| crystal | space group | system | theory | remark | result | expt. |
|---|---|---|---|---|---|---|
| Sc3AlN4 (scandium aluminum nitride) | P2/m, No. 10 | +0.75% biaxial strain in the (100) plane | PET-OMAD-S (machine-learned potential) | - | strain energy 1.612 meV/atom; average in-plane normal stress (+ tensile, − compressive) 3.311 GPa | - |
| PbO (lead oxide) | Pmn2_1, No. 31 | - | LDA | doubtful | average volume per atom 18 Å³/atom | PbO (P4/nmm): volume 19.67 Å³/atom (182 K, diffraction) |
| Ba3TaS6 | C2/m | - | MACE-MPA-0 (machine-learned potential) | - | lowest optical phonon frequency at Γ (imaginary shown as negative) -34.67 cm^-1 | - |
| GdOH | R-3m, No. 166 | - | r2SCAN | - | lowest optical phonon frequency at Γ (imaginary shown as negative) 97.70 cm^-1 | - |
| Pb3GeSe4 | I4/mmm, No. 139 | on the lattice of Pb3SnSe4 | GW (G₀W₀@r2SCAN) | - | theoretical band gap 0.8 eV | - |
| CaIr2Al7 intermetallic | I4/mmm, No. 139 | - | r2SCAN+rVV10+SOC | - | electronic density of states near the Fermi level (within about 0.2 eV) 0.435 states/eV per atom | - |
| Ca2Cr2N3 (calcium chromium nitride) | C2/m, No. 12 | - | PBEsol | - | formation energy from the elements -0.9 eV/atom | - |
| Sn3Si3C8 | R3m | - | GAM | - | electronic density of states near the Fermi level (within about 0.4 eV) 0.034 states/eV per atom | - |